{"compound": "TaMoW2", "space_group": "Pmmm", "method": "WC", "density of states within about 0.2 eV of the Fermi level [states/eV per atom]": 0.410, "mean Fermi velocity [10⁵ m/s]": 7.569}
{"compound": "W2GeSi3", "space_group": "Cm, monoclinic", "method": "PBE", "density of states within about 0.2 eV of the Fermi level [states/eV per atom]": 0.127}
{"compound": "CoMnGe", "space_group": "P63/mmc, hexagonal", "method": "r2SCAN", "density of states within about 0.2 eV of the Fermi level [states/eV per atom]": 0.391, "spin polarisation near the Fermi level [%]": -2.83, "largest spin moment on one atom [μB]": 3.607, "experiment": "ordered moment = 2.4 μB (hexagonal Ni2In-type, for Mn, NMR)"}
{"compound": "InAg2Au", "space_group": "Fm-3m, cubic", "system": "at 3 GPa", "method": "SCAN", "density of states within about 0.2 eV of the Fermi level [states/eV per atom]": 0.260, "mean Fermi velocity [10⁵ m/s]": 13.70}